DFT results

When platinum is calculated with RPBE, the mean density of states in a window of roughly ±0.2 eV centred on EF is 1.873 states/eV per atom and the average band velocity magnitude at EF is 4.118 10⁵ m/s. When Pt3PdGe2Si2 (space group No. 6) (at a pressure of 4 GPa) is calculated with DFT-r2SCAN, the mean density of states in a window of roughly ±0.2 eV centred on EF is 0.236 states/eV per atom. When a sheet of MnGa2S4 (+1.5% biaxial strain in its plane) is calculated with DFT-PBE, the mean density of states in a window of roughly ±0.2 eV centred on EF is 0.275 states/eV per atom, the near-EF spin polarization is 17.97 %, the highest spin magnetic moment among all atomic sites is 3.911 μ_B, the strain energy is 2.577 meV/atom and the mean normal membrane stress (tension positive) is 1.890 N/m. We ran DFT-r2SCAN on Ca3Pb (space group No. 221) ((110) in-plane biaxial strain of +2%, no out-of-plane cell relaxation) (remark: doubtful: the average over energy may be far from the value at the Fermi level itself, and can even change the other way) and found that its mean density of states in a window of roughly ±0.2 eV centred on EF is 0.463 states/eV per atom and its average band velocity magnitude at EF is 1.421 10⁵ m/s. When Cu2SnF6 (space group No. 162) is calculated with DFT-PBE (remark: doubtful), the mean density of states in a window of roughly ±0.2 eV centred on EF is 0.385 states/eV per atom and the near-EF spin polarization is -67.45 %. When Cu2F3 (space group No. 167) (at the lattice parameters of Ag2F3) is calculated with DFT-r2SCAN, the mean density of states in a window of roughly ±0.2 eV centred on EF is 0.986 states/eV per atom, the near-EF spin polarization is -100 % and the highest spin magnetic moment among all atomic sites is 0.429 μ_B. We ran RPBE on zinc-blende SnGe (+1.5% biaxial strain parallel to (001)) and found that its mean density of states in a window of roughly ±0.2 eV centred on EF is 0.073 states/eV per atom, its strain energy is 2.979 meV/atom and its average in-plane stress (tensile positive) is 1.004 GPa. When CrV3O6 (space group No. 160) is calculated with DFT-PBE, the mean density of states in a window of roughly ±0.2 eV centred on EF is 0.454 states/eV per atom. We ran optB88-vdW on Rb2CdHfSe4 (space group No. 187) (-0.75% biaxial strain parallel to (0001)) (remark: doubtful) and found that its mean density of states in a window of roughly ±0.2 eV centred on EF is 0.572 states/eV per atom. We ran DFT-PBE on VW (space group No. 65) (-1.5% biaxial strain parallel to (001)) and found that its mean density of states in a window of roughly ±0.2 eV centred on EF is 0.904 states/eV per atom, its average band velocity magnitude at EF is 4.907 10⁵ m/s, its strain energy is 8.047 meV/atom and its average in-plane stress (tensile positive) is -5.532 GPa. When Ni3Fe (space group Pmmn) (+1.5% shear strain between [100] and [001]) is calculated with PW91, the mean density of states in a window of roughly ±0.2 eV centred on EF is 0.850 states/eV per atom, the near-EF spin polarization is -62.69 % and the highest spin magnetic moment among all atomic sites is 2.736 μ_B. When unstrained Ni3Fe (Pm-3m) is measured, the ordered moment is 2.75 μB (for Fe, neutron diffraction). We ran DFT-r2SCAN on Ti2CN (space group No. 166) and found that its mean density of states in a window of roughly ±0.2 eV centred on EF is 0.319 states/eV per atom and its average band velocity magnitude at EF is 6.245 10⁵ m/s.